Within r2SCAN, Cr5Tl7O12 in #12 is found to have a net magnetic moment of 0.62 μB per atom.
When LiFePO4 (Pnma) is measured, the saturation moment per atom is 0.6286 μB (orthorhombic olivine, single crystal, in a saturating field, 5 K, pulsed-field magnetization). Within HSE06, olivine LiFePO4 (remark: not the ground state) is found to have a net magnetic moment of 0.57 μB per atom.
In2V2O3S3 in #5 was studied in PBE, where its net magnetic moment equals 0.39 μB per atom.
Within r2SCAN, TaVSe5 in #107 is found to have a net magnetic moment of 0.13 μB per atom.
As measured, BaRuO3 (Pm-3m) has a saturation moment per atom of 0.16 μB (3C cubic perovskite). Within LDA, cubic perovskite BaRuO3 is found to have a net magnetic moment of 0.29 μB per atom.
Within PBE+D3(BJ), BiVS4 in #10 ((100)-plane biaxial strain: +2%) is found to have a net magnetic moment of 0.03 μB per atom.
LaYV2O6 in #123 was studied in PBEsol+U (remark: not the ground state; doubtful), where its net magnetic moment equals 0.22 μB per atom.
Experimentally, MnSe2 (P-3m1) has a saturation moment per atom of 1.3 μB (monolayer, film, approximate, MBE-grown on GaSe-seeded GaAs). MnSe2 in Fd-3m was studied in PBE+rVV10L, where its net magnetic moment equals 0.97 μB per atom.
Within PBE, Co2Cu3Al3 in #187 (in the Ir2Cu3Al3 lattice) is found to have a net magnetic moment of 0.08 μB per atom.
Within PBEsol, V2S5 in Cmmm (started as Cmmm) is found to have a net magnetic moment of 0.12 μB per atom.
FeCo4Ni3 in P-4m2 was studied in PBEsol, where its net magnetic moment equals 1.37 μB per atom.
MnTiO2Br2 in #25 (+2% [100] uniaxial strain) was studied in LDA, where its net magnetic moment equals 0.83 μB per atom.
Within HSE06, FeC2N2S2 in #2 ((001)-plane biaxial strain: +1.6%) is found to have a net magnetic moment of 0.00 μB per atom.
Mn2PI in #166 was studied in r2SCAN, where its net magnetic moment equals 0.00 μB per atom.
Within LDA, SrCo2 in Fd-3m (on the lattice of SrRh2) is found to have a net magnetic moment of 0.85 μB per atom.
Fe7Co4Pt3 in #123 was studied in r2SCAN, where its net magnetic moment equals 2.14 μB per atom.